TaLuS4 (P2/m) (in the unit cell of ScTaS4) was studied in r²SCAN+D3(BJ), where its bulk modulus equals 47 GPa.
AlGa3PSb3 (R3m) (-0.5% isotropic strain within the (0001) plane) was studied in PET-OMAD-S (machine-learned potential), where its volume equals 26.3 Å³ per atom.
C8H22N2O20 (P-1) was studied in rVV10, where its lattice constant a equals 6.205 Å, its lattice constant b equals 7.194 Å, its lattice constant c equals 10.46 Å, its density equals 1.702 g/cm³, its mean distance to the nearest neighbour equals 1.110 Å and its shortest distance from C to its first shell of neighbours equals 1.237 Å. When it is measured, a = 6.237, b = 7.194, c = 10.475 Å (single crystal, 100 K, single-crystal X-ray diffraction, on the paper's own axes).
Pb2Ti4O9F2 (C2/m) (+2% biaxial strain in the (010) plane, other dimensions held) was studied in PET-OMat-S (machine-learned potential), where its energy relative to the unstrained cell equals 6.723 meV/atom and its mean in-plane stress, positive in tension equals 3.990 GPa.
Mo3S2Te4 (P3m1) (on the lattice of Sn3S2Te4) was studied in PBEsol+DMFT, where its largest lasting moment of a d shell in the paramagnet equals 1.727 μB and its largest instantaneous moment of a d shell equals 2.423 μB.
Cd7Ir3 (Im-3m) (-0.5% isotropic strain within the (111) plane) was studied in OFR2, where its theoretical band gap equals 0.00 eV.
Sc2C (P-3m1) (-0.75% isotropic strain within the (0001) plane) was studied in r²SCAN, where its strain normal to the (0001) plane equals 0.138 %.
Within r²SCAN+rVV10, Ba2HgS3 (Pnma) is found to have a mean electron mass of 0.32 electron masses.
Within rVV10, COS (R3m) (under 3 GPa) (remark: without LO-TO splitting) is found to have a top optical phonon of 1958 cm⁻¹. Measurements on COS (R3m) find a highest zone-centre phonon of 2004 cm⁻¹ (film, 65 K, infrared transmission at normal incidence).
NiPt2Zr3Ge3 (P3m1) was studied in r²SCAN, where its hole mass (harmonic mean over directions) equals 0.480 m_e.
Ru2Co2Ag (I4mm) was studied in PBEsol+SOC (remark: doubtful), where its net moment equals 0.22 μB per atom.
Within evGW0@r²SCAN, AlHg2CuSe4 (I-42m) is found to have a theoretical smallest direct gap of 0.451 eV.
CoLaGe (P4/nmm) (spin polarisation off) was studied in HISS, where its theoretical band gap equals 0.00 eV.
Within HSE06, Mg2AlSi2 (Immm) is found to have a volume of 18.0 Å³ per atom.
C8H12 (C2/c) (at 6 GPa) was studied in rVV10, where its mean electron mass equals 1.02 electron masses.
Lu2CCl2 (R-3m) (under 3 GPa) was studied in PET-MAD-S 1.6+D3(BJ) (machine-learned potential), where its volume equals 18.7 Å³ per atom.
Within r²SCAN, Ti4Zr3HfGe4 (Amm2) (-1.2% isotropic strain within the (010) plane) is found to have a theoretical band gap of 0.00 eV.
Within GGA-PBEsol, PdCaP (P63/mmc) is found to have an elastic constant C33 of 99.35 GPa, an elastic constant C44 of 32.90 GPa, a Poisson's ratio (Hill average) of 0.309, a longitudinal speed of sound in a polycrystal of 5.279 km/s, a transverse speed of sound in a polycrystal of 2.776 km/s and an elastic Debye temperature of 343.6 K.
Pb3ZnSe4 (P-43m) was studied in LDA, where its volume equals 32.8 Å³ per atom.
Within SCAN+rVV10, Mn3Nb5 (P4/mmm) is found to have a density of states within about 0.2 eV of the Fermi level of 0.472 states/eV per atom.
Rh2UGe2 (I4/mmm) (+2.4% [100] uniaxial strain, lateral dimensions fixed) was studied in MACE-MPA-0 (machine-learned potential), where its energy relative to the unstrained cell equals 6.169 meV/atom and its uniaxial stress, positive in tension equals 4.535 GPa.
AgCaAsS4 (I-4) (I-4-type order, 78% pairs of dissimilar atoms) was studied in HSE06, where its energy of formation equals -0.68 eV per atom.
Within DD-PBE0, CaSrNI (R3m) is found to have a theoretical band gap of 3.31 eV.
Within r²SCAN, HfV2WO10 (P4) is found to have a refractive index at 589 nm of 2.624, an extinction coefficient at 589 nm of 0.096 and a refractive index at 193 nm of 1.969.